First-principles data

Li2BiNbO6 (space group Amm2), -1.5% uniaxial strain along [010] by DFT (PBE) (remark: doubtful: the gap is so narrow that the bands may be inverted) → m_e* 0.66 mₑ
ZnHgSSe (space group R3m, No. 160) by Stillinger-Weber (force field) → lowest Γ-point phonon frequency excluding acoustic modes (imaginary reported as negative) 22.18 cm^-1
TaNi3 (space group I4/mmm, No. 139), at the lattice parameters of Ni3Fe by DFT (PBEsol) → average DOS within approximately ±0.2 eV of the Fermi level 0.338 states/eV per atom, avg. Fermi velocity v_F 4.800 10⁵ m/s, maximum local spin moment 0.000 Bohr magnetons
AgK5Se3 (space group P-62m, No. 189) by DFT (PBEsol) → m_e* 0.26 mₑ
MgGeHf2O6 (space group R3) by LDA+U → m_e* 1.91 mₑ
TiZrSe4 (space group I-4m2, No. 119) by r2SCAN meta-GGA → average DOS within approximately ±0.2 eV of the Fermi level 0.144 states/eV per atom
NaPO3 (space group R-3c, No. 167) by DFT-LDA (remark: doubtful) → theoretical band gap 1.92 eV
hexagonal HfB2, +0.8% isotropic strain within the (0001) plane by DFT (PBEsol) → mean atomic volume 9.8 Å³/atom [measured: unstrained HfB2 (P6/mmm): volume = 9.90 Å³/atom (diffraction)]
KBa4Sb3O (space group I4/mcm), -1% uniaxial strain along [001] by DFT (PBE) → mean ε_trans 0.269 %
C40 CrSi2, under uniaxial strain of -2.4% in the [0001] direction by PET-MAD-S 1.6 (machine-learned potential) (remark: without LO-TO splitting) → ω_max(Γ) 499 cm^-1 [measured: unstrained CrSi2 (P6422): highest zone-centre phonon = 456 cm⁻¹ (single crystal, 295 K, circularly polarised Raman)]
CdPSe3, two-dimensional crystal by HSE06@PBE → electron affinity (EA) 3.75 eV
Al4SeS3 (space group P-3m1, No. 164), P-3m1 ordering, 17% unlike pairs by PBE+D3(BJ) → density 2.646 g/cm³, mean NN distance 2.346 angstrom, a 3.592 angstrom, lattice parameter c 31.80 angstrom
ZrTiSi4 (space group F222), +2.4% biaxial strain in the (001) plane, other dimensions held by DFT-LDA → theoretical band gap 0.00 eV
Sn2SSe (space group P4/mmm) by DFT (PBE) → mean atomic volume 26.4 Å³/atom
InGa2Sb2As (space group P3m1), +1% biaxial strain in the (11-20) plane, other dimensions held by DFT (PBE) → average DOS within approximately ±0.2 eV of the Fermi level 0.071 states/eV per atom
siderite (FeCO3), FM by rVV10 → magnetic moment per atom 0.80 μB/atom